First-principles data

vacancy-ordered double perovskite Cs₂PtI₆, (111) in-plane biaxial strain of +2.4%, no out-of-plane cell relaxation by HSE06@PBE -> theoretical energy gap 1.4 eV; vs experiment: unstrained Cs2PtI6 (Fm-3m): optical gap = 1.3 eV (powder, UV-vis-NIR with integrating sphere)
B2 NiAl (Pm-3m, No. 221) by DFT-r2SCAN -> density of states within about 0.2 eV of the Fermi energy 0.400 states/eV per atom, Fermi velocity averaged over the Fermi surface 7.555 10⁵ m/s, Tm 2062 K; vs experiment: melting point = 1682 °C (B2, DTA)
Mg₂OsH₆ (Fm-3m, No. 225) by DFT-PBEsol -> volume 8 Å³ per atom
ordered LiTa₀.₅Nb₀.₅O₃ (R-3, No. 148), +4.5% equibiaxial strain in (0001) by DFT (LDA) (remark: doubtful) -> orientationally averaged effective hole mass (harmonic average) 1.981 m_e
HfW₄C₅ (P-6m2, No. 187) by DFT-PBEsol -> volume 11 Å³ per atom
GaAlAs2 (Pm) by WC -> theoretical energy gap 1.0 eV
RuCo3Si4 (R3) by WC (remark: doubtful: differences from other cells or methods may come from unequal k-meshes, smearings or other settings) -> magnetization M 0.1 μ_B/atom
CaMnSe3 (I4/m), +0.75% biaxial strain in the (110) plane by DFT-PBE (remark: not the ground state) -> a-axis lattice constant 6.327 Å, lattice parameter c 11.32 Å, mass per unit volume 4.867 g/cc, lattice strain perpendicular to the (110) planes -0.390 %
ordered YSc₀.₅Al₀.₅N₂ (R3m, No. 160) by MACE-MPA-0 (machine-learned potential) -> incompressibility 185 GPa
Al2B3N3P2 (Cm) by PET-OMat-S (machine-learned potential) -> volume 10 Å³ per atom
Sb₂RuAlO₆ (C2/m, No. 12), at 12 gigapascals by MS2 -> magnetization M 0.1 μ_B/atom
Pd₃Co₃GeSi₂ (P-6, No. 174), ferromagnetic order by DFT-PBE -> magnetization M 0.2 μ_B/atom
ordered Mg₀.₅Zn₀.₅S₀.₆₂₅Se₀.₃₇₅ (R3m, No. 160), -3% equibiaxial strain in (0001) by DFT-PBEsol -> volume 21 Å³ per atom
Pb₃ZrSn₂O₉ (Pmm2, No. 25) by vdW-DF -> theoretical Eg (direct) 1.680 eV
Cd2Bi (P6/mmm), on the lattice of In2Bi by DFT-PBE -> Fermi velocity averaged over the Fermi surface 8.321 10⁵ m/s
BaPbZr₂O₆ (Fm-3m, No. 225) by DFT-r2SCAN (remark: without LO-TO splitting) -> maximum zone-center phonon frequency (no LO-TO splitting) 820 1/cm
ordered ScSbSe₀.₅S₁.₅Te, two-dimensional structure by DFT-PBEsol (remark: doubtful) -> CBM depth below vacuum 4.7 eV
Hg5Se2Te3 (R3m), +3% biaxial strain in the (001) plane by SevenNet-l3i5 (machine-learned potential) (remark: without LO-TO splitting) -> maximum zone-center phonon frequency (no LO-TO splitting) 147 1/cm
CdS (P63mc) by DFT-r2SCAN -> volume 26 Å³ per atom; vs experiment: CdS (F-43m): volume = 24.81 Å³/atom (diffraction)
Sn3C2Ge (I-4m2) by revPBE -> enthalpy of formation 0.7 eV/atom
ordered Sn₀.₂₅Ge₀.₂₅Si₀.₅O₂ (Pmmm, No. 47), [010] axis strained uniaxially by +2.4% by HSE06@PBE -> theoretical Eg (direct) 4.101 eV
RhAl (P-6m2, No. 187) by r²SCAN+rVV10 -> enthalpy of formation -0.8 eV/atom; vs experiment: RhAl (Pm-3m): formation enthalpy = -1.102 eV/atom (powder, direct synthesis calorimetry)
Hf3TiW8 (R3m), +1.6% uniaxial strain along [0001] by DFT-PBE -> a-axis lattice constant 5.338 Å, lattice parameter c 26.70 Å, mass per unit volume 15.53 g/cc, nearest-neighbor distance averaged over all atoms 2.828 Å, smallest first-neighbour distance of tungsten 2.666 Å, d_max from W to its first coordination shell 2.717 Å
Sr₂ZrSnO₆ (P4/mmm, No. 123) by DFT-PBE (remark: doubtful) -> orientationally averaged effective hole mass (harmonic average) 1.374 m_e